How well do first-principles methods describe double perovskite Cs2NaSbCl6 (Fm-3m)?

Lattice constant a. Measurements give 10.77 Å (cubic, powder X-ray diffraction) and 10.778 Å (X-ray powder diffraction). Calculations give 10.78 Å with r2SCAN meta-GGA and 10.88 Å with HSE06 hybrid DFT.